{"compound": "La₆CoPb₂(110) slab", "space_group": "Fm-3m, no. 225", "system": "no spin", "method": "r²SCAN", "WF [eV]": 2.33}
{"compound": "La3NI3", "space_group": "P21/m", "method": "r2SCAN+rVV10", "crystal density [g/cm3]": 6.21, "decomposition energy (negative if stable) [meV atom⁻¹]": 53, "E_coh per atom [eV atom⁻¹]": 4.71, "electronic DOS g(EF) [per eV per atom]": 0.43}
{"compound": "Bi₃InO₇(011) slab", "space_group": "C222₁, no. 20", "method": "r²SCAN", "remark": "perhaps lowered by a distortion", "surface energy γ [J/m2]": 0.51}
{"compound": "Sb₂Se₂S", "space_group": "Pnma, no. 62", "method": "an optimally tuned hybrid with spin-orbit coupling", "computed band gap Eg [eV]": 1.49, "measured": "Sb2Se2S (alloy, Pnma): band gap = 1.25 eV (nanostructure, optical absorption)"}
{"compound": "antifluorite lithium telluride", "system": "no spin", "method": "r2SCAN+rVV10", "crystal density [g/cm3]": 3.45, "E_coh per atom [eV atom⁻¹]": 3.09, "measured": "Li2Te (Fm-3m): cohesive energy = 2.97 eV per atom (heats of formation); Li2Te (fluorite, Fm-3m): density = 3.39 g/cm³ (X-ray)"}
{"compound": "Mn₁₃Si₂", "space_group": "P-1, no. 2", "method": "r²SCAN", "elongation of the Wulff polyhedron": 1.04, "Wulff shape flatness": 1.1, "fraction of the Wulff shape covered by the predominant {hkl} family [%]": 23, "Wulff-averaged surface energy [J/m2]": 1.631, "5 nm particle formation energy [eV atom⁻¹]": 0.100, "sphericity of the Wulff shape": 0.94}
{"compound": "NbReSi", "space_group": "P-62m", "method": "r²SCAN", "cell volume per atom [Å^3/atom]": 14.8}
{"compound": "CaNi₂Si₃", "space_group": "I4/mmm, no. 139", "method": "r²SCAN", "crystal density [g/cm3]": 4.37, "decomposition energy (negative if stable) [meV atom⁻¹]": 70, "E_coh per atom [eV atom⁻¹]": 4.74, "electronic DOS g(EF) [per eV per atom]": 0.43}